Calculated properties

compound	space group	case	method	result	lab value
tetragonal Ru1 Ta1	P4/mmm, No. 123	+1% biaxial strain in the (110) plane	PET-OMAD-S (machine-learned potential)	cell volume per atom 15.6 Å³ per atom	unstrained Ru1 Ta1 (P4/mmm): volume 15.37 Å³/atom (diffraction)
trigonal Ge5 Pb3	P3m1, No. 156	-	DFT (r2SCAN)	formation enthalpy 0.23 eV/atom	-
trigonal As5 In6 Sb1	P3m1, No. 156	-3% biaxial strain in the (11-20) plane	DFT-PBEsol	(11-20) out-of-plane strain 2.467 %	-
ZrSnO4	Cmmm	-2% biaxial strain in the (010) plane	DFT-PBEsol	cell volume per atom 12.1 Å³ per atom	-